r²SCAN, of the electrons alone, at long wavelengths run on La3AgSnS7 (P63) finished: refr. index = 2.612, double refraction = 0.011
DFT-HSE06 run on MgCa2PN (#46) finished: calculated band gap = 2.1 eV
DFT-r2SCAN run on GaNiLi2 (#216) finished: calculated density = 4.77 g/cc, decomposition energy (negative if stable) = 16 meV per atom, cohesive energy per atom = 2.92 eV atom⁻¹, density of states at the Fermi energy = 0.43 per eV per atom
DFT-r2SCAN run on IrTcHf2 (#38) finished: E_form = -0.5 eV atom⁻¹
DFT-PBE run on InTeCl (Pmmn) finished: E_form = -0.6 eV atom⁻¹
DFT-r2SCAN run on Na3Sm2B3O9 (#38) finished: calculated density = 4.61 g/cc, decomposition energy (negative if stable) = -4 meV per atom
DFT-r2SCAN run on SnF2 (#43) finished: high-frequency dielectric constant = 3.08, min ω_opt(Γ) = 79 1/cm, ω_max(Γ) with LO–TO splitting = 455 1/cm, average frequency ω_avg of the polar lattice vibrations = 124 1/cm
r²SCAN+rVV10 run on Fe2LaGe2 (#139) finished: average volume per atom = 18 Å3/atom
r²SCAN+rVV10 run on CsTaS3 (P63mc) finished: net magnetic moment μ = 0.0 Bohr magnetons per atom
r²SCAN+rVV10, averaged at 300 K run on cubic Na3SbSe4 (#217) finished: average hole effective mass = 1.22 mₑ
DFT-r2SCAN run on Pd2CsP2 (#123) finished: E_form = -0.5 eV atom⁻¹
phonons alone in PBEsol, at 300 K run on ZnPd2 (#139) finished: electron mean free path at 300 K = 37.1 nm
derived from HSE06+D3 and from r²SCAN's bands fitted to HSE06's (with spin-orbit coupling) run on Lu2MgSe4 (R-3m), temperature: 300, bands: hse06, carriers: holes, doping: 19 finished: calculated band-gap energy (incl. SOC) = 2.53 eV
rev-vdW-DF2 run on TaIn2Se2 (#160) finished: average volume per atom = 25 Å3/atom
DFT-r2SCAN run on L10 IrTa finished: average volume per atom = 16 Å3/atom [expt.: IrTa (Pmma): volume 15.47 Å³/atom (diffraction)]
r²SCAN+D4 run on Au2LiPS4 (#23) finished: calculated density = 5.59 g/cc, decomposition energy (negative if stable) = 8 meV per atom
r²SCAN, from the optical spectrum run on MoZrP (#189) finished: free-carrier plasma energy = 2.41 eV
DFT-HSE06 run on Sn3SeI2Br2 (#164) finished: calculated minimum direct energy gap = 1.26 eV
r²SCAN+rVV10 run on BiTe2Se (#63) finished: net magnetic moment μ = 0.0 Bohr magnetons per atom
Boltzmann equation in PBEsol run on NbCo2CsSe6 (#5), temperature: 300 finished: directionally averaged lattice thermal conductivity κ_l at 300 K from the phonon BTE with PBEsol force constants = 1.16 W/mK, lowest directional κ_L at 300 K from the PBEsol phonon Boltzmann transport equation = 0.36 W/mK, lattice thermal conductivity anisotropy κ_max/κ_min at 300 K (PBEsol, BTE) = 4.74, phonon ⟨Γ/ω⟩ at 300 K (PBEsol, BTE) = 2.4 %, fraction of lattice thermal conductivity due to wave-like tunneling at 300 K from the Boltzmann transport equation with PBEsol = 8 %
optB86b-vdW run on PbGeBr2Cl2 (Pm) finished: calculated density = 4.60 g/cc
DFT-r2SCAN run on Nb7Mo2Pd (R-3m), wavelength: 633, thickness: 10 finished: lowest plasma energy ħω_p over all polarisations = 4.12 eV, middle principal plasma frequency normalised by the highest = 1, reflectivity at 633 nm = 69 %, Q_LSP (−ε′/ε″) at 633 nm = 0.60, lightness index L* = 83, a* (+ red, − green) = 2
r²SCAN+U run on AlCoNd2O6 (#11) finished: calculated density = 7.33 g/cc, decomposition energy (negative if stable) = -5 meV per atom
DFT-HSE06 run on BaHI (#129) finished: calculated band gap = 3.7 eV